With r²SCAN+rVV10, we obtain for an atomically thin sheet of As2O3 [#14] (1-layer-thick film) a computed minimum direct band gap of 4.327 eV. Measurements on bulk As2O3 (monoclinic, P21/c) find a band gap of 4.0 eV. With GGA-PBEsol, we obtain for Ce(Al) (site 3 of 3) in ordered In0.5Al1.5O3 [#146] (sublattice concentration 1/12) a computed max. energy gap near EF of 2.982 eV and a computed electronic gap between occupied and empty levels of 0.000 eV. Calculations on Cl substituting for S (site 4 of 4) in HfTiS4 [Pc] (1 in 16) with GGA-PBEsol (remark: doubtful: it includes the strain energy of another functional's geometry) yield a ΔE_sub of -0.38 eV. Calculations on Li2O [#225] with PBE+D3(BJ) yield a volume per atom of 8.0 A^3/atom. When it is measured, the volume is 8.19 Å³/atom (diffraction). Calculations on a neutral Ga vacancy (4-fold site) in Mg2Ga3AlO8 [Cm] (28-atom cell) with GGA-PBE yield a total spin moment per cell of 3 Bohr magnetons and a largest atomic spin magnetic moment of 0.477 Bohr magnetons. With r²SCAN, we obtain for the (110) surface of CdHgTe2 [Pmc21] (11.9 Å film) a valence band maximum below the vacuum level of 5.31 eV. With LDA, we obtain for the (100) surface of PtPdSi2 [Pmn21] (3.5 Å film) a γ_surf of 1.51 J m-2. Calculations on an atomically thin sheet of C [#166] (5-layer) with rev-vdW-DF2 yield an energy of cleavage of 0.39 J m-2. Calculations on a neutral Ga vacancy in GaAl5As6 [P3m1] (48-atom cell) with GGA-PBE yield an average outward movement of the atoms coordinating the defect site of -0.138 Å and a largest atomic shift in the host crystal of 0.150 Å. With r²SCAN, we obtain for Zn(In) in chalcopyrite CuInSe2 (sublattice concentration 1/8) a ΔE_sub of 0.10 eV. Calculations on Si substituting for Ti in HfZr2TiO8 [Pm] (1 in 4) with GGA-PBE yield an a of 5.649 Å, a b lattice parameter of 3.415 Å, a lattice constant c of 6.468 Å, a ⟨d⟩ from the doped site to its 7 NNs of 2.035 Å and a per-atom volume change ΔV/V0 of 2.485 %. With GGA-PBE, we obtain for a (100) slab of rutile-type MgH2 (6.8 Å slab) a conduction band minimum below the vacuum level of 2.75 eV. Calculations on a (001) slab of ordered Sc0.5Ga0.5N [#227] (6.5 Å slab) with GGA-PBEsol yield a computed minimum direct band gap of 1.649 eV. Calculations on a (001) slab of villiaumite (NaF) (9.3 Å slab) with GGA-PBEsol yield a valence band maximum below the vacuum level of 6.82 eV. Calculations on a (001) slab of Fe3Co2 [#139] (14.1 Å slab) with GGA-PBEsol yield an avg. NN distance rNN of 2.402 Å, a slab thickness d between the centres of the outermost atoms of 12.51 Å and a minimum nearest-neighbour distance of 2.384 Å. Calculations on TiNiSi4 [R-3m] with SevenNet-l3i5 (machine-learned potential) yield an elastic stiffness c44 of 64.74 GPa. With GGA-PBE, we obtain for the (100) surface of GaAl2PAs2 [I-4m2] (8.0 Å film) a conduction band minimum below the vacuum level of 4.16 eV. Calculations on neutral Hg(Mn) in HgMnO3 [#221] (40-atom cell, μi = μi(pure element)) with r²SCAN yield an E_f of 9.23 eV. Calculations on a (001) slab of rutile (TiO2) (7.4 Å slab) with WC yield a conduction band minimum below the vacuum level of 4.19 eV. In experiments on TiO2 (rutile, P42/mnm), the electron affinity is 3.9 eV (approximate). Calculations on a (010) thin film of ordered Sn0.5Ge0.25Si0.25 (≈8-Å-thick layer with the outermost Ge substituted by Pb, indices in the ordered crystal's lattice basis) with r²SCAN yield a DOS near EF (about ±0.2 eV) of 0.432 states/eV per atom. Calculations on Ti2SiGe [C2/m] (under +2.4% of biaxial strain in the (001) plane (on the ordered crystal's own axes)) with r²SCAN yield a DOS near EF (about ±0.4 eV) of 0.551 states/eV per atom. With GGA-PBEsol, we obtain for a (110) slab of ordered Mg0.5Zn0.5O [#123] (6.4 Å slab) a γ_surf of 0.86 J m-2. Calculations on Hf substituting for Nb in NbPO5 [P4/nmm] (1 in 4) with GGA-PBEsol yield a total spin moment per cell of 0.925 Bohr magnetons and a largest atomic spin magnetic moment of 0.308 Bohr magnetons. With HSEsol, we obtain for a (0001) slab of α-quartz SiO2 (5.5 Å slab) a computed VBM–CBM gap of 5.14 eV. In experiments on bulk SiO2 (quartz, P3121), the band gap is 9.0 eV (approximate). With GGA-PBE, we obtain for ZnGePAs [#160] a DOS near EF (about ±0.2 eV) of 0.232 states/eV per atom and an average Fermi velocity of 4.215 10⁵ m/s. Calculations on a (001) slab of strontianite (SrCO3) (12.7 Å slab) with HSE yield a computed VBM–CBM gap of 4.93 eV. Calculations on the (100) surface of Ga2AlAsSb2 [Imm2] (8.5 Å film) with revPBE yield a computed minimum direct band gap of 0.624 eV. With GGA-PBEsol, we obtain for tetragonal scheelite BiVO4 [#88] an a of 5.112 Å, a lattice constant c of 11.57 Å, a D_calc of 7.117 g/cm3, an avg. NN distance rNN of 1.843 Å and a minimum nearest-neighbour distance of 1.728 Å. In the lab, BiVO4 (I41/a) shows a = 5.147, c = 11.722 Å (tetragonal scheelite type). In the lab, BiVO4 (pucherite, Pbcn) shows a density of 6.69 g/cm³. With GGA-PBEsol, we obtain for a (11-20) slab of GaAlNP [#156] (8.7 Å slab) a valence band maximum below the vacuum level of 5.01 eV. With GGA-PBE, we obtain for InAs (remark: doubtful) a polycrystalline shear modulus in the Voigt-Reuss-Hill approximation of 18.77 GPa, an E_VRH of 49.87 GPa, an elastic stiffness c11 of 66.12 GPa, an elastic stiffness c12 of 39.77 GPa, an elastic stiffness c44 of 23.79 GPa and a Hill-averaged Poisson ratio of 0.329. Measurements on it find a shear modulus of 31.4 GPa (zincblende, isotropic polycrystal average), a Young's modulus of 76 GPa (polycrystal), a C11 of 83.29 GPa (zincblende, 298 K, n-type, ultrasound), a C12 of 45.26 GPa (zinc blende, 300 K), a C44 of 39.6 GPa (cubic ZnS structure) and a Poisson's ratio of 0.28 (polycrystal). With r²SCAN, we obtain for Ga(Si) in C40 TaSi2 [#180] (16.7% Ga-doped) a DOS near EF (about ±0.4 eV) of 0.234 states/eV per atom. Calculations on a (110) slab of zinc-blende AlP [#216] (3.9 Å slab) with revPBE+D3(BJ) yield a valence band maximum below the vacuum level of 5.99 eV.